[MACE-MPA-0 (machine-learned potential)] ordered Cs0.5Li0.5Ag2Bi (#156): C11 = 35.67 GPa, C12 = 33.11 GPa, C13 = 10.39 GPa, C33 = 41.40 GPa, C44 = 3.31 GPa
[r²SCAN] CoNiAu2Sn8 (Cmmm): cell volume per atom = 22.4 Å³ per atom
[PBEsol+DMFT] Pd2Ni3Rh (#123): maximum dynamically screened moment of a d shell in the paramagnetic state = 0.602 μ_B, max. d-shell μ_inst = 1.290 μ_B, mass enhancement m*/m = 1.943
[rVV10] Al3InP4S12Se4 (P1), on the lattice of Al3GaP4S12Se4: theoretical Eg = 1.96 eV
[rev-vdW-DF2] HfTe2 (#186), (0001)-plane biaxial strain: -1.6%: cell volume per atom = 29.8 Å³ per atom
[PBEsol] AlFeMn2Ta2 (#63): magnetization M = 0.48 μ_B/atom
[SevenNet-0 (machine-learned potential)] Bi2Tl (#191): arithmetic mean of the Voigt and Reuss shear moduli = 6.25 GPa, Hill-averaged Young's modulus = 17.68 GPa, C11 = 44.65 GPa, C12 = 35.16 GPa, C13 = 23.25 GPa, C33 = 57.63 GPa
[PBEsol] AlMn3Cr2 (#123), pressurized to 10 GPa: cell volume per atom = 10.7 Å³ per atom
[HSE06] TiMnPtZn (I-4m2): magnetization M = 0.00 μ_B/atom
[r²SCAN] BaBi2O6 (P-31m): theoretical minimum direct band gap = 1.996 eV [observed: band gap 2.6 eV (powder, 295 K, diffuse reflectance)]
[rev-vdW-DF2] Sn3HfS5Te3 (#156): formation energy per atom = -0.55 eV atom⁻¹
[PET-MAD-S 1.6 (machine-learned potential)] Pb6Si3C (#160): B0 = 45 GPa
[vdW-DF-C09] C6H22N2O6P2 (#14) (remark: doubtful: it includes the strain energy of another functional's geometry): formation energy per atom = -0.67 eV atom⁻¹
[LDA] ordered Cd0.8Zn0.2S (#119), (001)-plane biaxial strain: -0.8%: strain energy Es = 0.595 meV atom⁻¹, avg. in-plane stress (+ = tension) = -0.470 GPa
[r2SCAN+rVV10] MoZrTi2S8 (#10): magnetization M = 0.17 μ_B/atom
[HSE06] CrFe2ZnO6 (#146): theoretical Eg = 0.00 eV